Simulation summary

1. cubic boron monoarsenide, +2.25% biaxial strain in (001), no Poisson relaxation: DFT-PBEsol E_strain 14.11 meV atom⁻¹, ⟨σ∥⟩ (tension positive) 7.124 GPa
2. AgScO₂ in #194: DFT (LDA) hole conductivity effective mass (directional harmonic mean) 1.418 mₑ
3. α-magnesium dihydride in #136, P = 2.5 GPa: DFT-PBEsol unit cell dimension a 4.390 Å, unit-cell edge length c 2.981 Å, theoretical density 1.522 g/cm^3, average nearest-neighbour interatomic distance 1.891 Å, shortest Mg–neighbor distance in the first coordination shell 1.891 Å, maximum distance from Mg to its first-shell neighbors 1.922 Å; vs lab value: MgH2 (P42/mnm) at ambient pressure: a = 4.517, c = 3.021 Å (diffraction), density = 1.45 g/cm³
4. ordered Sc₀.₅Ga₀.₅N in #156, (0001)-plane biaxial strain: -2%: DFT-PBEsol elastic constant C33 243.7 GPa, elastic constant C44 40.98 GPa, E_strain 8.383 meV atom⁻¹, ⟨σ∥⟩ (tension positive) -5.151 GPa, Voigt-Reuss-Hill Poisson ratio ν_VRH 0.352, vL (polycrystal) 7.254 km/s
5. IrAl₃ in #194: DFT-PBE N(E) within ~0.2 eV of EF 0.240 states/eV per atom
6. LiAlGe in F-43m: vdW-DF-cx (remark: doubtful: the gap is so narrow that the bands may be crossed or inverted) computed Eg (direct) 1.307 eV
7. caesium bromide in #225, keeping the CsI lattice: GW (G0W0 from PBE) computed band gap 6.68 eV; vs lab value: unstrained CsBr (Pm-3m): band gap = 7.3 eV
8. γ-titanium monoaluminide in #123, P = 8 GPa: DFT-PBEsol computed band gap 0.00 eV; vs lab value: TiAl (phase not stated) at ambient pressure: band gap = 0 eV (metallic, no gap)
9. β1-trinickel silicide, +1.6% axial strain in the [111] direction: DFT (LDA) volume per atom 10.1 Å3/atom
10. HfNbC2 in P4/mmm, 1 + 1 superlattice: DFT-r2SCAN resistivity ρ at 300 K 23.1 uOhm cm
11. LiPt in #187: PW91 mean magnitude of the group velocity on the Fermi surface 8.855 10⁵ m/s, directionally averaged bare plasma frequency 6.973 eV, in-plane Drude plasma frequency 8.181 eV, unscreened plasma frequency along c 3.469 eV, ρ0λ averaged over transport directions 9.559 10⁻¹⁶ Ω m², resistivity–mean free path product in the basal plane 7.130 10⁻¹⁶ Ω m²
12. Ru2GeHf in P4/mmm: DFT-PBEsol formation energy -0.54 eV/atom
13. B1 scandium mononitride, -1% axial strain in the [001] direction: DFT-PBEsol N(E) within ~0.2 eV of EF 0.030 states/eV per atom, E_strain 1.406 meV atom⁻¹, uniaxial stress σ (positive in tension) -4.061 GPa
14. moissanite-6H (carborundum), -0.8% axial strain in the [0001] direction: DFT (LDA) computed Eg (direct) 3.088 eV; vs lab value: unstrained SiC (cubic, F-43m): smallest direct gap = 6.0 eV (300 K)
15. WNb3 in P4/mmm: DFT-PBEsol N(E) within ~0.2 eV of EF 1.015 states/eV per atom, mean magnitude of the group velocity on the Fermi surface 5.703 10⁵ m/s, Voigt–Reuss–Hill shear modulus 44.64 GPa, isotropic Young's modulus in the Voigt–Reuss–Hill (VRH) scheme 125.1 GPa, elastic constant C11 311.1 GPa, elastic constant C12 167.5 GPa
16. Hf₂Au in #139, (001)-plane biaxial strain: +0.8%: DFT-PBEsol out-of-plane strain normal to (001) -1.073 %
17. orthorhombic barium diiodide in #62: DFT-PBEsol (remark: doubtful) hole conductivity effective mass (directional harmonic mean) 0.856 mₑ
18. titanium mononitride, (110)-plane biaxial strain: +1%: DFT-r2SCAN λ 0.797, 300 K electron mean free path 3.457 nm
19. RhCuTi₂ in #123, keeping the RhCuAl₂ lattice: DFT-PBEsol (remark: doubtful) mean magnitude of the group velocity on the Fermi surface 2.532 10⁵ m/s
20. TiWC in #160: MACE-MPA-0 (machine-learned potential) (remark: doubtful: the cell is unstable against strain in DFT) incompressibility 216 GPa
21. LiAg in #221, keeping the MgAg lattice: PBE+D3(BJ) (remark: doubtful) mean magnitude of the group velocity on the Fermi surface 9.029 10⁵ m/s
22. antifluorite dilithium selenide, P = 3 GPa: PET-OMAD-S (machine-learned potential) volume per atom 16.2 Å3/atom; vs lab value: Li2Se (Fm-3m) at ambient pressure: volume = 18.05 Å³/atom (diffraction)
23. LuBi₂O₄Cl in #123: DFT-PBEsol theoretical density 8.944 g/cm^3, average nearest-neighbour interatomic distance 2.373 Å, unit cell dimension a 3.821 Å, unit-cell edge length c 8.805 Å, ⟨d⟩ from the Lu site to its 8 NNs 2.333 Å; vs lab value: a = 3.823, c = 8.856 Å (diffraction)
24. γ-vanadium dihydride in #225: DFT-r2SCAN volume per atom 6.2 Å3/atom; vs lab value: volume = 6.49 Å³/atom (diffraction)
25. AlB2-type niobium diboride in #191: DFT-PBE N(E) within ~0.2 eV of EF 0.358 states/eV per atom, mean magnitude of the group velocity on the Fermi surface 7.869 10⁵ m/s, directionally averaged bare plasma frequency 8.279 eV, in-plane Drude plasma frequency 8.182 eV, unscreened plasma frequency along c 8.470 eV, ρ0λ averaged over transport directions 6.151 10⁻¹⁶ Ω m²
26. body-centered tetragonal indium metal: DFT-PBEsol volume per atom 25.6 Å3/atom; vs lab value: volume = 26.14 Å³/atom (diffraction)
27. alpha-beryllia, P = 20 GPa: DFT (LDA) computed Eg (direct) 8.891 eV; vs lab value: BeO (wurtzite, P63mc) at ambient pressure: band gap = 10.5 eV (approximate value)
28. vanadium monoarsenide in #194: PET-OMAD-S (machine-learned potential) Voigt–Reuss–Hill shear modulus 97.86 GPa, isotropic Young's modulus in the Voigt–Reuss–Hill (VRH) scheme 240.0 GPa, elastic constant C11 203.0 GPa, elastic constant C12 75.16 GPa, elastic constant C13 128.6 GPa, elastic constant C33 313.1 GPa
29. hexagonal lanthanum oxysulphide, (0001)-plane biaxial strain: +3%: PET-OMAD-S+D3(BJ) (machine-learned potential) E_strain 18.93 meV atom⁻¹, ⟨σ∥⟩ (tension positive) 5.308 GPa
30. hexagonal WC in P-6m2, +3% biaxial strain in the (0001) plane: DFT-r2SCAN resistivity–mean free path product in the basal plane 23.24 10⁻¹⁶ Ω m², bulk resistivity × MFP, c direction 40.15 10⁻¹⁶ Ω m², E_strain 49.88 meV atom⁻¹, ⟨σ∥⟩ (tension positive) 23.91 GPa
31. B1 rubidium chloride: DFT-PBEsol volume per atom 35.1 Å3/atom; vs lab value: volume = 35.63 Å³/atom (diffraction)
32. dipotassium sulfide in #225, P = 2 GPa: DFT-PBEsol unit cell dimension a 7.116 Å, theoretical density 2.033 g/cm^3, average nearest-neighbour interatomic distance 3.081 Å, shortest K–neighbor distance in the first coordination shell 3.081 Å, maximum distance from K to its first-shell neighbors 3.081 Å, volumetric change -7.791 %; vs lab value: K2S (Fm-3m) at ambient pressure: density = 1805 kg/m³ (287 K); K2S (cubic, Fm-3m) at ambient pressure: a = 7.406 Å